Calculated properties

Crystal; Symmetry; System; experimental value; Method; Remark; Theoretical energy gap [eV]
ordered W0.5Mo0.5O3; -; atomically thin sheet, +1.2% uniaxial strain along the shortest lattice vector; -; HSE06@PBE; -; 2.73
TeSe; C2; C2 ordering, 33% unlike pairs; Se0.5Te0.5 (alloy, P3121): optical gap = 0.75 eV (approximate, nominal composition, optical absorption); GGA-PBEsol; doubtful: the gap is so narrow that the bands may be crossed or inverted; 0.06
In6SbAs2P3; P31m; under biaxial strain of +2% in the (0001) plane; -; PBE+D3(BJ); -; 0.00
Pb2Si4C3Ge3; P3m1; -; -; PBE+SOC; -; 0.00
Pt2NiGe2; Amm2; P = 2.5 GPa; -; GGA-PBE; -; 0.00
LiInO2; P4/nmm; under biaxial strain of -0.75% in the (001) plane; unstrained LiInO2 (tetragonal, I41/amd): band gap = 4.0 eV (powder, UV-vis diffuse reflectance); HSE06@PBE; -; 2.62
ordered GeSe0.75Te0.25; Pm; under biaxial strain of -3.6% in the (001) plane; -; r2SCAN+rVV10; -; 0.00
ordered ZnS0.5Se0.5; R3m; P = 3 GPa; -; HSE06@PBE; -; 2.54
Ruddlesden–Popper K2NiF4; -; -; -; GGA-PBEsol; not the ground state; 0.48
MnCo2; Fd-3m; -; -; GGA-PBEsol; -; 0.00
ordered Ga0.5Al0.5N; Pmc21; -; -; HSE06@PBE; -; 4.36
anti-CdCl2-type Cs2O; R-3m; -2.25% biaxial strain in the (0001) plane; unstrained Cs2O (R-3m): band gap = 2.0 eV; HSE06@PBE; -; 2.36
K2AgAlCl6; Fm-3m; -; -; HSE06; -; 3.70
MgAg6Cl8; Fm-3m; -; -; GGA-PBEsol; -; 0.98
ordered BiScSe1.5Te1.5; Cm; -; -; HSE06; -; 0.78
Pt2Co2SiPd3; Pm; -; -; GGA-PBEsol; -; 0.00